Calculated properties

CrI3 [P6_3/mcm, #193] was studied in DFT-HSE06, where its calculated bandgap energy equals 1.80 eV. When CrI3 (C2/m) is measured, the optical gap is 1.14 eV (single crystal, 300 K, transmittance and reflectance).

Within r2SCAN+rVV10, Cd2GeTe4 [I-42m, #121] is found to have a calculated bandgap energy of 1.23 eV.

MoAs2 [C2/m] was studied in DFT-r2SCAN, where its calculated bandgap energy equals 0.00 eV. Experiment gives MoAs2 (C2/m) a band gap of 0 eV (a metal, no gap).

AlPS4 [I222, #23] was studied in DFT-HSE06, where its calculated bandgap energy equals 3.55 eV.

Zr2N2ICl [P2/m] was studied in HSE06 with spin-orbit coupling, where its calculated bandgap energy equals 1.92 eV.

Within DFT-PBEsol, ScZnAl2 [P4/mmm, #123] is found to have a calculated bandgap energy of 0.00 eV.

ScPdAu3 [Cm] was studied in DFT-r2SCAN, where its calculated bandgap energy equals 0.00 eV.

rhombohedral LaAlO3 [R-3c] was studied in DFT-HSE06, where its calculated bandgap energy equals 5.48 eV. Measurements on it find a band gap of 5.6 eV (single crystal, optical measurement).

Within r2SCAN+rVV10, Cd6As [P4/mmm] is found to have a calculated bandgap energy of 0.00 eV.

Rh2InAl [Fm-3m, #225] was studied in DFT-r2SCAN, where its calculated bandgap energy equals 0.00 eV.

Li3Sc6Pt4Sb7 [R3] was studied in DFT-HSE06, where its calculated bandgap energy equals 0.13 eV.

Ca2AgTa3O10 [I-4m2, #119] was studied in DD-r2SCANH with spin-orbit coupling, where its calculated bandgap energy equals 3.45 eV.

AgAuBr2Cl2 [C2/c] was studied in HSE06 with spin-orbit coupling, where its calculated bandgap energy equals 1.62 eV.

Within r2SCAN+rVV10, Hg3SO4 [C2, #5] is found to have a calculated bandgap energy of 1.85 eV.

Within HSE06+D3, rock-salt MnSe is found to have a calculated bandgap energy of 2.29 eV. Measurements on MnSe (Fm-3m) find a band gap of 2.5 eV (NaCl type).

BaAc2O4 [I-42d, #122] was studied in DFT-r2SCAN, where its calculated bandgap energy equals 4.07 eV.

Within DFT-PBEsol, RhBe3 [P6_3/mmc, #194] is found to have a calculated bandgap energy of 0.00 eV.

KMgHF2 [P4/mmm, #123] was studied in DFT-HSE06, where its calculated bandgap energy equals 7.28 eV.

LiNbCl6 [R-3] was studied in DFT-HSE06, where its calculated bandgap energy equals 3.13 eV.

WI4Cl2 [P-1] was studied in DFT-HSE06, where its calculated bandgap energy equals 0.30 eV.

Within DFT-PBEsol, Pt3PbP [P4mm, #99] is found to have a calculated bandgap energy of 0.00 eV.

Within DFT-HSE06, Li2HfCl6 [C2/m, #12] is found to have a calculated bandgap energy of 5.34 eV.

low kalsilite (KAlSiO4) was studied in DFT-HSE06, where its calculated bandgap energy equals 6.35 eV.

Within DFT-r2SCAN, SrPt3Si [P4mm] is found to have a calculated bandgap energy of 0.00 eV.